Computed values

Calculations on CuAgZn (P3m1, no. 156) with r²SCAN yield an in-plane ρλ product of 8.349 10⁻¹⁶ Ω m² and a c-axis resistivity scaling figure of merit (ρ0λ) of 7.968 10⁻¹⁶ Ω m².

With r²SCAN+D3(BJ)-ATM, we obtain for Y2NBr3 (C2/m, no. 12) an average electron effective mass of 1.23 m_0.

With PET-OMat-S (machine-learned potential), we obtain for BiMgAu (P3m1, no. 156) an elastic modulus C44 of 5.48 GPa, a ν_VRH of 0.388, a polycrystalline P-wave velocity of 2.408 km s⁻¹, a S-wave velocity of the polycrystalline material of 1.032 km s⁻¹ and a Debye characteristic temperature from elastic data of 119.5 K.

With GGA-PBEsol, we obtain for ZrCaSb (P4/nmm, no. 129) an elastic modulus C33 of 116.9 GPa, an elastic modulus C44 of 35.18 GPa, a direction-averaged ωp of 2.711 eV, an unscreened plasma energy in the basal plane of 3.279 eV, a ρ × λ (directional average) of 32.70 10⁻¹⁶ Ω m² and an in-plane ρλ product of 22.35 10⁻¹⁶ Ω m².

With GGA-PBEsol, we obtain for In5Cu (P4/mmm, no. 123) (with the lattice vectors of AuIn5) a DOS within ~0.2 eV of EF of 0.435 states/eV per atom.

Calculations on SnCdCa2N (P4/mmm, no. 123) with GGA-PBEsol yield an elastic modulus C33 of 88.79 GPa, an elastic modulus C44 of 44.01 GPa, a direction-averaged ωp of 4.627 eV, an unscreened plasma energy in the basal plane of 4.644 eV, a c-axis Drude plasma frequency of 4.594 eV and a ρ × λ (directional average) of 13.49 10⁻¹⁶ Ω m².

Calculations on NbSi4C5 (P3m1, no. 156) with GGA-PBEsol yield a cell volume per atom of 11.1 Å³ per atom.

As measured, KInSe2 (C2/c) has a band gap of 2.71 eV (film, UV/visible spectroscopy). With rev-vdW-DF2, we obtain for KInSe2 (P-3m1) a calculated bandgap of 1.00 eV.

With GGA-PBEsol, we obtain for Ag3Cu2Mg3 (P-62m, no. 189) a DOS within ~0.2 eV of EF of 0.324 states/eV per atom.

With r²SCAN, we obtain for BaMgCu2 (C2/m) a cell volume per atom of 24.8 Å³ per atom.

With r²SCAN+SOC, we obtain for Sn4Ag (Ccce, no. 68) a formation energy of 0.15 eV/atom.

When MgSiN2 (Pna21) at ambient pressure is measured, the density is 3.12 g/cm³ (X-ray density, X-ray powder diffraction). Calculations on chalcopyrite MgSiN2 (I-42d) (at 10 GPa) with r²SCAN yield a lattice parameter a of 4.540 Å, a length of lattice vector c of 7.793 Å, a ρ of 3.325 g/cm³, a mean nearest-neighbour distance of 1.809 Å, a shortest N nearest-neighbour distance of 1.729 Å and a d_max from N to its first coordination shell of 1.729 Å.

Calculations on VFeCoSn (F-43m) with GGA-PBEsol yield a formation energy of -0.10 eV/atom.

Calculations on Ni2MnGd2 (Immm, no. 71) with GGA-PBEsol yield a cell volume per atom of 17.7 Å³ per atom.

Calculations on AlNi6Zr (P4/mmm, no. 123) (pressure: 16 GPa) with HSE yield a calculated bandgap of 0.00 eV.

With HSEsol, we obtain for Ti2MgC (R-3m, no. 166) a cell volume per atom of 14.8 Å³ per atom.

With r²SCAN, we obtain for Al2InNP2 (P3m1, no. 156) (pressure: 16 GPa) a cell volume per atom of 16.5 Å³ per atom.

Calculations on Sc2PSe (P4/mmm, no. 123) with HSE yield a cell volume per atom of 19.3 Å³ per atom.

With HSE, we obtain for MgCa4Te4S (Immm, no. 71) a mean separation ⟨d⟩ between tellurium and its 6 closest neighbors of 3.127 Å.

Calculations on CaMnRhP2 (I-4m2) (+1% uniaxial strain along [100]) with MACE-MPA-0 (machine-learned potential) yield a wavenumber of the lowest-lying optical phonon at the Brillouin zone centre (negative if imaginary) of 143.8 1/cm.

With GGA-PBEsol, we obtain for TiHf2Se4Te2 (P3m1, no. 156) (remark: doubtful: it includes the strain energy of another functional's geometry) a formation energy of -1.08 eV/atom.

With rVV10, we obtain for β-indium(II) selenide (+0.5% [11-20] uniaxial strain) a cell volume per atom of 31.0 Å³ per atom.

Calculations on PtFeF6 (R-3, no. 148) (with the lattice vectors of CuPtF6) with r²SCAN (remark: without LO-TO splitting) yield a maximum zone-center phonon frequency (no LO-TO splitting) of 525 1/cm.

Calculations on ZrBiCuS4 (Imma, no. 74) with r²SCAN yield a lattice parameter a of 7.525 Å, a b lattice parameter of 7.606 Å, a length of lattice vector c of 10.92 Å, a ρ of 5.230 g/cm³, a mean nearest-neighbour distance of 2.437 Å and a shortest Zr nearest-neighbour distance of 2.564 Å.

Calculations on ordered AlP0.5Sb0.5 (P3m1, no. 156) (+1.5% [11-20] uniaxial strain) with HSE yield a calculated bandgap of 0.81 eV.

Calculations on CuCs3F6 (P-1, no. 2) (pressure: 6 GPa) with GGA-PBEsol yield a wavenumber of the lowest-lying optical phonon at the Brillouin zone centre (negative if imaginary) of 56.53 1/cm.

Calculations on K3Cs3TeS2Se3 (R3, no. 146) with LDA yield a cell volume per atom of 35.8 Å³ per atom.

With r²SCAN, we obtain for LiBrF6 (R-3m) a formation energy of -1.45 eV/atom.

With HSE, we obtain for ZnNaCl3 (R-3, no. 148) a wavenumber of the lowest-lying optical phonon at the Brillouin zone centre (negative if imaginary) of 68.12 1/cm.

With rVV10, we obtain for Mo2TaS5Se (P3m1, no. 156) a cell volume per atom of 19.3 Å³ per atom.

With GGA-PBEsol, we obtain for Ga2AlNP2 (Imm2) (-1% biaxial strain in the (001) plane) a cell volume per atom of 16.4 Å³ per atom.

With GGA-PBEsol, we obtain for nickel disulphide (Pnnm, no. 58) (with the lattice vectors of NiSe2) a DOS within ~0.2 eV of EF of 0.840 states/eV per atom.